Formula & Symmetry & System & Functional & Remark & Result & experimental value \\
\hline
IrCo2PdGa4 intermetallic & C2/m & C2/m ordered phase & DFT (PBEsol) & - & density of states within about 0.4 eV of the Fermi energy 0.550 states/eV per atom; DOS spin polarization near E_F 2.41 %; maximum atom-resolved spin moment 0.583 Bohr magnetons; relative energy E_rel (reference: R-3m ordering) 0.270 meV atom⁻¹ & - \\
BaAl2TiO6 (barium aluminum titanium oxide) & R3 & R3-ordered, unlike-pair fraction 67% & r2SCAN meta-GGA & doubtful & m_e* 3.31 m_0 & - \\
Sc4Ti2N (scandium titanium nitride) & I4/mmm & - & PET-OMat-S (machine-learned potential) & - & C11 123.0 GPa; C12 66.47 GPa; C13 27.22 GPa; C33 130.6 GPa; C44 -50.26 GPa & - \\
Pb4SSe2Te & I-42m & - & HSE06 hybrid DFT & - & calculated bandgap 1.02 eV & - \\
BaAl2O4 & P6322 & +2.4% uniaxial strain along [0001], other dimensions held & HSE06 hybrid DFT & - & calculated bandgap 5.58 eV & unstrained BaAl2O4 (P63): band gap 5.8 eV (approximate) \\
Pb3HgTe4 (lead mercury telluride) & P1 & P1-ordered, unlike-pair fraction 46% & PET-OMat-S (machine-learned potential) & - & compression modulus 22 GPa & - \\
C22H14N2 & P21/c & - & rVV10 & - & volume per atom 9.1 A^3/atom & volume 9.59 Å³/atom (293 K, diffraction) \\
ZrSiS4 & I41/amd & at 1 gigapascals & HSE06 hybrid DFT & - & volume strain ε_V -1.146 % & - \\
CoRh3Bi4P4 (cobalt rhodium bismuth phosphide) & P1 & - & MACE-MPA-0 (machine-learned potential) & - & volume per atom 19.7 A^3/atom & - \\
ZnSc2SnO6 & R3 & - & DFT (PBEsol) & - & enthalpy of formation -2.60 eV/atom & - \\
Sr2CoPd3Ge4 (strontium cobalt palladium germanide) & P-4m2 & - & DFT (PBEsol) & - & density of states within about 0.2 eV of the Fermi energy 0.540 states/eV per atom; DOS spin polarization near E_F -4.46 %; maximum atom-resolved spin moment 0.835 Bohr magnetons & - \\
Nb15V intermetallic & Cmmm & [001], [100] shear strain component = +6.75% & PET-OMat-S (machine-learned potential) & - & energy difference ΔE with respect to the unstrained lattice 2.304 meV atom⁻¹; shearing stress (τ) 1.145 GPa & - \\
PbI2 (lead(II) iodide) & - & 2D slab, both in-plane lattice constants changed by -0.5% & DFT (PBEsol) & - & electron affinity χ 3.83 eV & - \\
Sn2Pb2SSe3 & P3m1 & - & GLLB-SC & - & calculated bandgap 1.63 eV & - \\
K2CaPbBr6 (potassium calcium lead bromide) & Fm-3m & - & DFT-LDA & doubtful: it includes the strain energy of another functional's geometry & enthalpy of formation -1.74 eV/atom & - \\
BaCr2O5 (barium chromium oxide) & Pmmn & uniaxially strained by +3% along [001] & HSE06 hybrid DFT & doubtful: the result may have an error that comes from the set-up or the analysis & maximum atom-resolved spin moment 1.639 Bohr magnetons & - \\
C2H8N4O3 & P21/c & - & r2SCAN+D4 & doubtful & m_e* 3.34 m_0 & - \\
SrPb2Se3 & Immm & - & HSE06 hybrid DFT & - & calculated lowest direct bandgap 1.952 eV & - \\
Hf3Nb3Pt2 intermetallic & Pmm2 & uniaxially strained by -4.5% along [010] & r2SCAN+SOC & - & density of states within about 0.2 eV of the Fermi energy 0.571 states/eV per atom; energy difference ΔE with respect to the unstrained lattice 38.77 meV atom⁻¹; uniaxial tensile stress (negative in compression) -15.57 GPa & - \\
C10H12N2 & P21/c & at 0.5 gigapascals & HSE06+D3(BJ) & - & calculated bandgap 4.99 eV & - \\
γ-SeO2 & Pmc21 & -1% biaxial strain in the (001) plane & r2SCAN+D3(BJ) & - & unit cell dimension a 5.033 Å; unit-cell parameter b 4.445 Å; c lattice constant 14.88 Å; density ρ 4.430 g cm⁻³; mean distance to the closest neighbouring atom 1.691 Å; minimum first-shell distance around O 1.633 Å & unstrained SeO2 (selenolite, P42/mbc): density 4.162 g/cm³ \\
Sr2MnGa2O6 (strontium manganese gallium oxide) & R-3m & at 5 gigapascals & DFT (PBEsol) & - & magnetic moment 0.27 μ_B/atom & - \\
FeCo2B (iron cobalt boride) & Pnma & - & r2SCAN meta-GGA & - & magnetic moment 1.35 μ_B/atom & - \\
SrAuAl2Ge (strontium gold aluminum germanide) & I4mm & at 0.5 gigapascals & HSE06 hybrid DFT & - & density of states within about 0.2 eV of the Fermi energy 0.201 states/eV per atom & - \\